Re1 Si1 W5 in P4/nmm by r2SCAN -> volume 15.2 Å³/atom
Ni1 Sc2 Si6 in Cmmm by r2SCAN -> volume 15.5 Å³/atom
scheelite LuVO<sub>4</sub> by r2SCAN -> volume 11.4 Å³/atom; vs measured: LuVO4 (I41/amd): volume = 12.80 Å³/atom (298 K, diffraction)
B5 Ge1 Si1 in P2<sub>1</sub>/c by r2SCAN -> volume 10.8 Å³/atom